CsPbBr2I in No. 123, (100)-plane biaxial strain: +1.6% by PBE+D3 → calculated minimum direct energy gap 1.412 eV
CuAu-ordered GaP0.5As0.5 by GW (G0W0 from PBE) → calculated minimum direct energy gap 1.662 eV [measured: GaP0.5As0.5 (alloy, F-43m): smallest direct gap = 2.04 eV (polycrystal, 1e+17 carriers per cm³, 300 K, electroreflectance)]
zinc-blende gallium monophosphide, +4.5% shear deformation between [110] and [001] by GW (G0W0 from PBE) → calculated minimum direct energy gap 2.407 eV [measured: unstrained GaP (F-43m): smallest direct gap = 2.8 eV]
MoSSe in No. 186, (0001)-plane biaxial strain: +1.5% by HSE06@PBE → calculated minimum direct energy gap 1.906 eV
SrCaTi2O6 in No. 121 by PBE0 → calculated minimum direct energy gap 4.500 eV
MgB2H8 in No. 164 by r2SCAN+D3(BJ) → calculated minimum direct energy gap 5.366 eV
La2NiZnO6 in No. 148 by HSE06 hybrid DFT → calculated minimum direct energy gap 2.618 eV
ordered Ga0.25Al0.75N in No. 215 by HSE06@PBE → calculated minimum direct energy gap 4.683 eV [measured: Ga0.25Al0.75N (alloy, wurtzite, P63mc): band gap = 5.25 eV (film, 300 K, deep-UV photoluminescence)]
ZnGa2Se4 (zinc selenogallate) in No. 82, same cell size and shape as CdGa2Se4 by HSE06@PBE → calculated minimum direct energy gap 2.025 eV [measured: unstrained ZnGa2Se4 (defect chalcopyrite, I-4): band gap = 2.2 eV (298 K, approximate)]
ScIn3O6 in Cm by HSE06 hybrid DFT → calculated minimum direct energy gap 3.537 eV
cubic SrZrO3 in Pm-3m, at 5 GPa, started as Pmmm by r2SCANh → calculated minimum direct energy gap 5.134 eV
zinc-blende ZnTe by HSE06@PBE → calculated minimum direct energy gap 2.078 eV [measured: band gap = 2.28 eV (298 K)]
HfSnO4 in No. 65, +4.5% shear deformation between [010] and [001] by GLLB-SC → calculated minimum direct energy gap 4.870 eV
ordered Ge0.75Si0.25O2 in No. 148, (0001)-plane biaxial strain: +2.4% by HSE06 hybrid DFT → calculated minimum direct energy gap 2.848 eV
α-quartz SiO2 in P3221, +2% biaxial strain in the (0001) plane by DFT (PBEsol) → calculated minimum direct energy gap 5.924 eV [measured: unstrained SiO2 (P42/mnm): optical gap = 8.75 eV (single crystal, 290 K, optical absorption threshold)]
Si2N2O (disilicon dinitride oxide) in No. 36, (010)-plane biaxial strain: -3% by PBE0@PBE → calculated minimum direct energy gap 7.788 eV
SnSi2Ge3 in No. 21, +2% equibiaxial strain in (001), other strain components zero by GLLB-SC → calculated minimum direct energy gap 0.542 eV
Sc2InN3 in No. 12, +5.4% shear deformation between [010] and [001] by HSE06 hybrid DFT → calculated minimum direct energy gap 2.908 eV
trigonal tellurium in No. 152, (10-10)-plane biaxial strain: +0.75% by GW (G0W0 from PBE) → calculated minimum direct energy gap 0.431 eV [measured: unstrained Te (P3121): band gap = 0.32 eV (298 K)]
h-BN in P63/mmc, +3% biaxial strain in the (0001) plane by GW (G0W0 from PBE) → calculated minimum direct energy gap 4.798 eV [measured: BN (hexagonal (layered), P63/mmc): smallest direct gap = 6.42 eV (film, 300 K, photocurrent excitation spectroscopy)]
TiWO5 in No. 107 by r2SCAN+rVV10 → calculated minimum direct energy gap 1.088 eV
LiLa4AuO8 in No. 65, +4.5% uniaxial deformation along [001], cell otherwise fixed by HSE06@PBE → calculated minimum direct energy gap 3.344 eV
HfZrSn4S12, two-dimensional (2D) nanosheet by PBE0@PBE → calculated minimum direct energy gap 2.610 eV
In3AlGa2P6 in No. 157 by DFT (PBEsol) → calculated minimum direct energy gap 0.962 eV